Computed values

monoclinic Mo2 N5 Ti2 Zr1 (No. 12) by r2SCAN → volume per atom 10.3 Å^3/atom
monoclinic F6 Sb1 Sc1 (No. 4) by r2SCAN+rVV10 → volume per atom 12.8 Å^3/atom
orthorhombic Fe6 Ga1 In3 Mn1 O18 Ti1 (No. 34) by r2SCAN+U → volume per atom 11.3 Å^3/atom
monoclinic Al1 Ga1 S3 (No. 9) by HSE06 → volume per atom 22.2 Å^3/atom
trigonal Ba4 Hf5 Li2 O23 Ta6 (No. 164) by r2SCAN → volume per atom 13.2 Å^3/atom
trigonal Al3 Ge2 Sr1 (No. 164) by r2SCAN → volume per atom 20.9 Å^3/atom
CaMgFeTe3 (P21/m) by r2SCAN → volume per atom 28.7 Å^3/atom
trigonal Au5 La3 Si2 (No. 156) by r2SCAN → volume per atom 23.2 Å^3/atom
monoclinic Co1 F6 Nb1 (No. 7) by r2SCAN+U → volume per atom 14.3 Å^3/atom
Sr2TeO5 (P21/c) by r2SCAN → volume per atom 14.7 Å^3/atom
LaRhWO6 (P21/c), no spin by r2SCAN → volume per atom 12.6 Å^3/atom
monoclinic Co1 In1 Zn2 (No. 14) by r2SCAN → volume per atom 16.9 Å^3/atom
triclinic Mo1 Se3 Y1 (No. 2) by r2SCAN+rVV10 → volume per atom 22.9 Å^3/atom
Bi2CuAlS5 (P21/m) by r2SCAN+rVV10 → volume per atom 22.9 Å^3/atom
cubic Fe1 Sn1 V6 (No. 200) by r2SCAN → volume per atom 13.9 Å^3/atom
triclinic Li1 Lu1 N4 O12 (No. 1) by HSE06 → volume per atom 22.1 Å^3/atom
monoclinic Ba1 Pb2 Sn2 Sr1 (No. 10) by r2SCAN → volume per atom 35.6 Å^3/atom
monoclinic La3 O6 Y1 (No. 12) by r2SCAN → volume per atom 16.1 Å^3/atom
hexagonal Ge1 N1 (No. 194), no spin by r2SCAN → volume per atom 13.6 Å^3/atom
chalcopyrite-type zinc tin antimonide by r2SCAN+rVV10 → volume per atom 31.1 Å^3/atom
cubic Be2 Co1 Ir1 (No. 225), no spin by r2SCAN → volume per atom 9.7 Å^3/atom
triclinic Al1 Cu2 In1 S2 Se2 (No. 1) by r2SCAN → volume per atom 21.3 Å^3/atom
hexagonal C1 Ca1 F1 Sc1 (No. 186) by r2SCAN → volume per atom 16.1 Å^3/atom
Mn3ZnN (P21/m) by r2SCAN → volume per atom 12.3 Å^3/atom [experiment: Mn3ZnN (Pm-3m): volume = 11.88 Å³/atom (diffraction)]
monoclinic N4 Sc2 W1 (No. 13) by r2SCAN → volume per atom 12.1 Å^3/atom
Ba2LaAg2 (R-3) by r2SCAN → volume per atom 37.2 Å^3/atom
rhombohedral Ge1 Hf1 In2 Te6 (No. 146) by r2SCAN+rVV10 → volume per atom 32.3 Å^3/atom
cubic Be4 Cu1 Li1 (No. 216) by r2SCAN → volume per atom 9.1 Å^3/atom
BaSrHfFePN2H (P4/nmm) by r2SCAN → volume per atom 17.4 Å^3/atom
AlOI (Pca21) by r2SCAN+rVV10 → volume per atom 22.6 Å^3/atom
monoclinic Hf1 O5 Ti3 (No. 6) by r2SCAN+U → volume per atom 11.0 Å^3/atom
monoclinic In2 Pd1 Pt1 Rh2 Sb2 (No. 10) by r2SCAN+rVV10 → volume per atom 19.4 Å^3/atom